First-principles data

[DFT-r2SCAN] Au2PdSn in P4/mmm: principal EFG component V_zz at the Au site = -12.2 ×10²¹ V/m², EFG asymmetry parameter η at the Au site = 0.01, Au NQCC (absolute value) = 161 MHz, highest pure quadrupole resonance frequency of gold = 80.7 MHz
[r2SCAN+rVV10] MgCd4Te5 in I-4m2: vibrational free energy at 50 K = 19 meV atom⁻¹, vibrational free energy at 100 K = 11 meV atom⁻¹, vibrational free energy at 200 K = -20 meV atom⁻¹, vibrational free energy at 298 K = -62 meV atom⁻¹, vibrational free energy at 600 K = -235 meV atom⁻¹, vibrational free energy at 1000 K = -525 meV atom⁻¹
[DFT-r2SCAN] AuCaSrBa2 in #123, 197Au nuclear gamma resonance (NGR) spectrum: Mössbauer quadrupole splitting of gold = -1.39 mm/s, principal EFG component V_zz at the Au site = -13.1 ×10²¹ V/m², EFG asymmetry parameter η at the Au site = 0.00
[DFT-r2SCAN] Pt3IrLa2Ge4 in #115, 193Ir nuclear gamma resonance (NGR) spectrum: Mössbauer quadrupole splitting of iridium = -2.01 mm/s, principal EFG component V_zz at the Ir site = -13.0 ×10²¹ V/m², EFG asymmetry parameter η at the Ir site = 0.00
[DFT-r2SCAN] Sn3Pt2Ca2 in #12: principal EFG component V_zz at the Pt site = 9.34 ×10²¹ V/m², EFG asymmetry parameter η at the Pt site = 0.16
[r2SCAN+U+rVV10] Fe2Rb2Br7 in #1: magnetic moment per atom = 0.00 μB per atom
[DFT-r2SCAN] AuFeMn2N in #123: principal EFG component V_zz at the Au site = -1.58 ×10²¹ V/m², EFG asymmetry parameter η at the Au site = 0.00, Au NQCC (absolute value) = 20.8 MHz, highest pure quadrupole resonance frequency of gold = 10.4 MHz
[r2SCAN with spin–orbit coupling] RuNi4Y2Ge3 in #115: orbital moment per Ru atom (M ∥ c) = 0.042 μ_B, orbital magnetic moment of ruthenium with spins along the a axis = 0.052 μ_B
[DFT-r2SCAN] SrCuSe2O6 in #15: rms displacement of Sr along the a axis at 298 K = 0.109 angstrom, u_rms(Sr) along b at 298 K = 0.108 angstrom, u_rms,∥c(Sr, 298 K) = 0.091 angstrom, rms displacement of Cu along the a axis at 298 K = 0.122 angstrom, u_rms(Cu) along b at 298 K = 0.083 angstrom, u_rms,∥c(Cu, 298 K) = 0.095 angstrom
[DFT-HSE06] CrAg2K3F9 in #164: computed E_gap = 0.23 eV
[r2SCAN with spin–orbit coupling] AgPd9V2 in #123: orbital moment per V atom (M ∥ c) = 0.007 μ_B, orbital magnetic moment of vanadium with spins along the a axis = 0.013 μ_B
[r2SCAN with HSE06 band edges] Pd3CaBa2O6 in #69, Ba_Ca defect, growth conditions most conducive to defect formation (remark: further charges may be stable): E_form (E_F at midgap) = 0.61 eV
[r2SCAN+U shifted to the HSE06 gap] BaFeB2O6 in #2: α_direct at λ = 589 nm = 37 per μm
[r2SCAN+rVV10] IrRhSr6 in #38: principal EFG component V_zz at the Ir site = -5.11 ×10²¹ V/m², EFG asymmetry parameter η at the Ir site = 0.48, Ir NQCC (absolute value) = 101 MHz, highest pure quadrupole resonance frequency of iridium = 52.3 MHz
[r2SCAN+U] Ca2CoRuO6 in P-1: splitting between the top valence band and the next same-spin band = 0.00 eV
[r2SCAN+rVV10 with HSE06 band edges] ordered Mg0.5Hg0.5Te in #122, Mn_Mg defect, growth conditions most conducive to defect formation: E_form (E_F at midgap) = 0.04 eV
[r2SCAN+rVV10] palmierite-type Sr3V2O8(0001) on a cubic SiC2N4(111) substrate: ideal work of separation (W_sep) = 0.93 J/m²
[r2SCAN with HSE06 band edges] TaGaSrO5 in #15, Fe_Ta defect: (-2/-3) level's depth below the conduction band minimum = 0.29 eV
[r2SCAN+rVV10 with HSE06 band edges] Cmc21 Bi2SiO5(100) on Cmc21 SrBi2Ta2O9(100) (remark: this method missed its lab check): conduction-band edge of Bi2SiO5 above that of SrBi2Ta2O9 = 0.10 eV
[HSE06 with spin–orbit coupling] barium zinc pyrophosphate in #2, hole transport (remark: The holes are so heavy that they may hop rather than move in bands, which the calculation assumes): Seebeck coefficient α for a doping density of 1e+18/cm³ at 900 K = 824 uV/K, Seebeck coefficient α for a doping density of 1e+19/cm³ at 900 K = 625 uV/K, Seebeck coefficient α for a doping density of 1e+20/cm³ at 900 K = 427 uV/K, Seebeck coefficient α for a doping density of 1e+21/cm³ at 900 K = 233 uV/K
[DFT-r2SCAN] MnTa3B7 in #63: energy of the lowest plasmon mode = 23.19 eV
[GW (G0W0@r2SCAN)] PdRb2C2 in #164: computed smallest direct gap = 2.88 eV, computed E_g (with SOC) = 2.80 eV, computed smallest same-k valence-to-conduction gap with SOC = 2.80 eV [observed: smallest direct gap = 2.77 eV (powder, diffuse reflectance), optical gap = 2.77 eV (at the absorption edge's inflection point, at an unstated temperature, by diffuse reflectance, on a powder)]
[DFT-r2SCAN] CuPtNb in #187: principal EFG component V_zz at the Nb site = 1.26 ×10²¹ V/m², principal EFG component V_zz at the Pt site = 2.31 ×10²¹ V/m², EFG asymmetry parameter η at the Pt site = 0.00
[HSE06 with spin–orbit coupling] ordered Bi2Se2.5S0.5 in #12, hole transport: Seebeck coefficient α for a doping density of 1e+20/cm³ at 900 K = -2 uV/K
[G0W0 and the Bethe-Salpeter equation, for the lowest exciton, which may be dark or indirect] hexagonal lanthanum oxysulfide, geometry optimized with r2SCAN (remark: estimated for the indirect exciton, with the direct one at 4.44 eV): computed optical band gap energy = 4.11 eV
[r2SCAN+U] Ni2MgO4 in #12: E above hull = 40 meV atom⁻¹
[DFT-r2SCAN] nickel gallium sulfide in #5: electron effective mass at 2° from the normal to the bc plane = 1.9 m₀, effective electron mass at 2° to the c direction = 2.6 m₀, electron effective mass along b = 6.8 m₀
[r2SCAN with spin–orbit coupling] Mn3Sc3Se8 in R-3m: MCA constant = 0.082 MJ/m³, MAE = 0.057 meV per magnetic atom
[r2SCAN with spin–orbit coupling] AgFe4Ti5 in #123: MCA constant = -0.16 MJ/m³, MAE = -0.034 meV per magnetic atom
[DFT-r2SCAN] rhombohedral BiAlO3 in R3c: ∂P_a/∂T at constant strain at room temperature = 3.3 MPa/K, temperature derivative of thermal pressure in the b direction at room temperature = 3.3 MPa/K, thermal pressure slope ∂P_th/∂T along c at room temperature = 2.3 MPa/K
[DFT-r2SCAN] Fr3KCd2F9 in P-3m1: Curie point temperature = 79 K
[r2SCAN with spin–orbit coupling] MnCaF6 in #12: MCA constant = 0.0012 MJ/m³, MAE = 0.0009 meV per magnetic atom